PBEsol predicts that SrO2 in C2/c has a volume of 15 Å³ per atom. Experiment gives SrO2 (I4/mmm) a volume of 13.76 Å³/atom (diffraction).
N12 predicts that Al6RuFeLa2 in P4/mmm (m/n superlattice, m = 1, n = 1) has a volume of 19 Å³ per atom.
PET-MAD-S 1.6 (machine-learned potential) gives Al2Ru in Pnma a volume of 14 Å³ per atom.
rVV10 gives ZnCN2 in R-3m a volume of 11 Å³ per atom. Experiment gives ZnCN2 (I-42d) a volume of 13.16 Å³/atom (293 K, diffraction).
MS-B86bl predicts that β-Ti has a volume of 17 Å³ per atom. Experimentally, it has a volume of 17.68 Å³/atom (298 K, diffraction).
PBEsol predicts that zircon-type CrYO4 has a volume of 13 Å³ per atom. In experiments on CrYO4 (I41/amd), the volume is 13.17 Å³/atom (diffraction).
PBEsol gives Cd4Mg2S4TeSe in Cm a volume of 26 Å³ per atom.
PET-OMat-S (machine-learned potential) predicts that Sn4AgCuZrHf in Pm (m/n superlattice, m = 2, n = 2) has a volume of 21 Å³ per atom.
PBEsol gives GaIr2Ge in Pmc2_1 (m/n superlattice, m = 1, n = 1) a volume of 15 Å³ per atom.
HSE06 predicts that Ga3In3As2Sb4 in C222 (m/n superlattice, m = 2, n = 2) has a volume of 24 Å³ per atom.
PBEsol predicts that ScSe in P63/mmc has a volume of 20 Å³ per atom. As measured, ScSe (Fm-3m) has a volume of 20.09 Å³/atom (diffraction).
PBEsol predicts that AlTi3 in P6_3/mmc has a volume of 16 Å³ per atom. As measured, it has a volume of 16.72 Å³/atom (300 K, diffraction).
LDA predicts that ZnSbP in R3m has a volume of 20 Å³ per atom.
PBEsol predicts that SnGeSTe in R3m has a volume of 25 Å³ per atom.
r2SCAN gives YCo2Ge in Cmcm (remark: doubtful) a volume of 16 Å³ per atom.
WC gives ordered Al0.5Ga0.5 in Amm2 (m/n superlattice, m = 1, n = 1) a volume of 18 Å³ per atom.
r2SCAN gives Ru2Al2Cu in P2/c (m/n superlattice, m = 2, n = 2) a volume of 13 Å³ per atom.
HSE06 predicts that Mg3ZnSe2Te2 in Pmm2 has a volume of 29 Å³ per atom.
EAM (force field) gives ordered TaMo1.5W1.5 in Pmmn (m/n superlattice, m = 2, n = 2) a volume of 16 Å³ per atom.
PBEsol predicts that Co2PdMoGe2 in P4mm has a volume of 13 Å³ per atom.
HSE06 predicts that VNbC2 in Pmmm (m/n superlattice, m = 3, n = 3) has a volume of 10 Å³ per atom.
PET-OMat-S (machine-learned potential) gives Fe2Ga in P-3m1 a volume of 13 Å³ per atom.
PBEsol predicts that Hf2NiCu3AlGa in P3m1 (3 + 3 superlattice) has a volume of 15 Å³ per atom.
r2SCAN gives Pd3Ni3V2 in Pmmm (m/n superlattice, m = 1, n = 1) a volume of 13 Å³ per atom.